Calculated properties

Calculations on Cd1 Co2 P2 (I4/mmm, no. 139) with SevenNet-l3i5 (machine-learned potential) yield a lowest Γ-point phonon frequency excluding acoustic modes (imaginary reported as negative) of 83.87 cm-1.
Calculations on Fe1 In1 Rh2 (P4/mmm, no. 123) (-4.5% [100] uniaxial strain, lateral dimensions fixed) with HSE06 yield a lowest Γ-point phonon frequency excluding acoustic modes (imaginary reported as negative) of 143.9 cm-1.
Calculations on B1 Co2 La1 Sn2 (P4/mmm, no. 123) (in the unit cell of LaCo2Ga2B) with PET-OMat-S (machine-learned potential) yield a lowest Γ-point phonon frequency excluding acoustic modes (imaginary reported as negative) of 50.57 cm-1.
As measured, unstrained ZnSe (F-43m) has an electronic permittivity of 5.9 and a refractive index of 2.44 (at 2000 nm, 298 K). Calculations on zinc(II) selenide (ZnSe) (P3m1, no. 156) (+2% equibiaxial strain in (0001)) with r2SCAN yield a lowest Γ-point phonon frequency excluding acoustic modes (imaginary reported as negative) of 26.45 cm-1, an average ε_∞ of 6.391 and a directionally averaged long-wavelength refractive index of 2.528.